First-principles data

Formula, Space group, expt., Functional, Remark, Result
tetragonal SrY2PdO5, P4/mbm, -, HSE06, -, ε_inf 4.47; RI 2.11; linear birefringence 0.098; sub-bandgap reflectance 0.128; optical polarizability 15.5 Å³ per formula unit
Na2MgSiO4, Pc, Na2MgSiO4 (isometric): refractive index 1.523 (at 589 nm), r2SCAN, -, ε_inf 2.41; ionic contribution to the dielectric constant 2.84; RI 1.55; linear birefringence 0.011; sub-bandgap reflectance 0.047; optical polarizability 7.70 Å³ per formula unit
monoclinic BiAs3Se6, P2_1/m, -, r2SCAN and r2SCAN+rVV10, -, ε_inf 15.8; ionic contribution to the dielectric constant 60.2; RI 3.98; linear birefringence 1.248; sub-bandgap reflectance 0.358; optical polarizability 51.0 Å³ per formula unit
wadsleyite-type zinc orthosilicate, -, "refractive index 1.77 (beta (modified spinel), at 589 nm, greatest principal value); Zn2SiO4 (phase not stated): size of the birefringence 0.009 (at 589 nm, biaxial form)", r2SCAN, -, ε_inf 3.62; ionic contribution to the dielectric constant 8.10; RI 1.90; linear birefringence 0.023; sub-bandgap reflectance 0.097; optical polarizability 7.69 Å³ per formula unit
Zr2Se3S3, Pm, -, r2SCAN and r2SCAN+rVV10, -, ε_inf 7.91; ionic contribution to the dielectric constant 3.00; RI 2.81; linear birefringence 0.741; sub-bandgap reflectance 0.226; optical polarizability 30.5 Å³ per formula unit
BaB2Se4, Cc, -, HSE06, -, ε_inf 5.26; RI 2.29; linear birefringence 0.157; sub-bandgap reflectance 0.154; optical polarizability 23.6 Å³ per formula unit
monoclinic dibarium germanate (Ba2GeO4), P2_1/c, "Ba2GeO4 (orthorhombic, Pnma): refractive index 1.83 (at 589 nm, least principal value)", r2SCAN, -, ε_inf 3.45; ionic contribution to the dielectric constant 13.2; RI 1.86; linear birefringence 0.045; sub-bandgap reflectance 0.090; optical polarizability 12.8 Å³ per formula unit
orthorhombic Zn3MnO4, Pmn2_1, -, HSE06, -, ε_inf 3.80; RI 1.95; linear birefringence 0.015; sub-bandgap reflectance 0.104; optical polarizability 11.3 Å³ per formula unit
Bi2ScAlO6, P21/c, -, r2SCAN, -, ε_inf 6.14; RI 2.48; linear birefringence 0.058; sub-bandgap reflectance 0.181; optical polarizability 18.0 Å³ per formula unit; highest polar longitudinal optical phonon frequency 637 1/cm
monoclinic Rb3InS3, C2/m, -, HSE06, -, ε_inf 3.32; RI 1.82; linear birefringence 0.126; sub-bandgap reflectance 0.085; optical polarizability 24.2 Å³ per formula unit
cubic NaNiH3, Pm-3m, -, HSE06, -, ε_inf 6.86; RI 2.62; linear birefringence 0.000; sub-bandgap reflectance 0.200; optical polarizability 6.16 Å³ per formula unit
claudetite I (diarsenic trioxide), -, "refractive index 1.92 (claudetite, at 589 nm, anisotropic crystal), size of the birefringence 0.14 (claudetite, greatest minus least index)", HSE06, -, ε_inf 3.67; RI 1.92; linear birefringence 0.117; sub-bandgap reflectance 0.099; optical polarizability 8.61 Å³ per formula unit
rhombohedral SrGe7P12, R-3, -, HSE06, -, ε_inf 10.8; RI 3.29; linear birefringence 0.259; sub-bandgap reflectance 0.285; optical polarizability 78.5 Å³ per formula unit
C12H8AgF6N6P, P-1, -, HSE06, -, ε_inf 3.04; RI 1.74; linear birefringence 0.555; sub-bandgap reflectance 0.074; optical polarizability 35.3 Å³ per formula unit
trigonal scandium sesquitelluride (Sc2Te3), P-31c, -, r2SCAN and r2SCAN+rVV10, -, ε_inf 12.1; ionic contribution to the dielectric constant 10.8; RI 3.48; linear birefringence 0.032; sub-bandgap reflectance 0.307; optical polarizability 28.2 Å³ per formula unit
tetragonal LiBiPd2O4, P4/nmm, -, HSE06, -, ε_inf 6.67; RI 2.58; linear birefringence 0.125; sub-bandgap reflectance 0.195; optical polarizability 16.2 Å³ per formula unit
RbAlAs2O7, P-1, -, r2SCAN, -, ε_inf 2.79; ionic contribution to the dielectric constant 5.19; RI 1.67; linear birefringence 0.049; sub-bandgap reflectance 0.063; optical polarizability 13.7 Å³ per formula unit
Ca2MgCrN4, Pmn21, -, r2SCAN, -, ε_inf 5.44; ionic contribution to the dielectric constant 6.84; RI 2.33; linear birefringence 0.132; sub-bandgap reflectance 0.160; optical polarizability 16.4 Å³ per formula unit
monoclinic cupric bromide (CuBr2), C2/m, -, r2SCAN+rVV10 and HSE06, -, ε_inf 4.80; ionic contribution to the dielectric constant 2.26; RI 2.19; linear birefringence 0.758; sub-bandgap reflectance 0.139; optical polarizability 10.0 Å³ per formula unit
monoclinic Sr2CaIrO6, P2_1/c, -, r2SCAN and HSE06, -, ε_inf 4.74; ionic contribution to the dielectric constant 11.5; RI 2.18; linear birefringence 0.042; sub-bandgap reflectance 0.137; optical polarizability 18.2 Å³ per formula unit
zinc-blende CdTe, F-43m, "electronic permittivity 7.19 (sphalerite), refractive index 2.7 (at 3000 nm)", r2SCAN and r2SCAN+rVV10, -, ε_inf 7.49; ionic contribution to the dielectric constant 2.97; RI 2.74; linear birefringence 0.000; sub-bandgap reflectance 0.216; optical polarizability 11.3 Å³ per formula unit
trigonal Mg2Ga2Se4S, P-3m1, -, HSE06, -, ε_inf 5.87; RI 2.42; linear birefringence 0.053; sub-bandgap reflectance 0.173; optical polarizability 29.9 Å³ per formula unit
orthorhombic La2CuAlS5, Cmc2_1, -, r2SCAN, -, ε_inf 7.26; ionic contribution to the dielectric constant 10.9; RI 2.69; linear birefringence 0.038; sub-bandgap reflectance 0.210; optical polarizability 30.8 Å³ per formula unit
Ba2ZnO3, C2/c, -, r2SCAN, -, ε_inf 4.02; ionic contribution to the dielectric constant 14.7; RI 2.00; linear birefringence 0.046; sub-bandgap reflectance 0.112; optical polarizability 12.5 Å³ per formula unit
β-NaLiSO4, P31c, "refractive index 1.495 (powder, at 589 nm, along c, grain immersion in white light)", HSE06, -, ε_inf 2.21; RI 1.49; linear birefringence 0.007; sub-bandgap reflectance 0.038; optical polarizability 5.62 Å³ per formula unit
orthorhombic MgZnSe2, Pmn2_1, -, r2SCAN and r2SCAN+rVV10, -, ε_inf 5.19; ionic contribution to the dielectric constant 2.71; RI 2.28; linear birefringence 0.029; sub-bandgap reflectance 0.152; optical polarizability 13.5 Å³ per formula unit
orthorhombic zirconium oxydifluoride (ZrOF2), Pca2_1, -, HSE06, -, ε_inf 3.03; RI 1.74; linear birefringence 0.204; sub-bandgap reflectance 0.073; optical polarizability 4.71 Å³ per formula unit
BaZn(SeO3)2, P21/c, -, HSE06, -, ε_inf 3.01; RI 1.74; linear birefringence 0.052; sub-bandgap reflectance 0.072; optical polarizability 15.7 Å³ per formula unit
Ca5P8, C2/m, -, r2SCAN, -, ε_inf 8.36; ionic contribution to the dielectric constant 7.34; RI 2.89; linear birefringence 0.070; sub-bandgap reflectance 0.236; optical polarizability 49.6 Å³ per formula unit
orthorhombic La2Si4CN6, Pnma, -, r2SCAN, has imaginary modes, ε_inf 5.70; RI 2.39; linear birefringence 0.065; sub-bandgap reflectance 0.168; optical polarizability 23.5 Å³ per formula unit; highest polar longitudinal optical phonon frequency 1028 1/cm
rhombohedral Sr6CdZr(BO3)6, R-3, -, HSE06, -, ε_inf 3.03; RI 1.74; linear birefringence 0.037; sub-bandgap reflectance 0.073; optical polarizability 38.9 Å³ per formula unit
Rb2Pb(SeO4)2, R-3m, -, HSE06, -, ε_inf 2.96; RI 1.72; linear birefringence 0.080; sub-bandgap reflectance 0.070; optical polarizability 20.0 Å³ per formula unit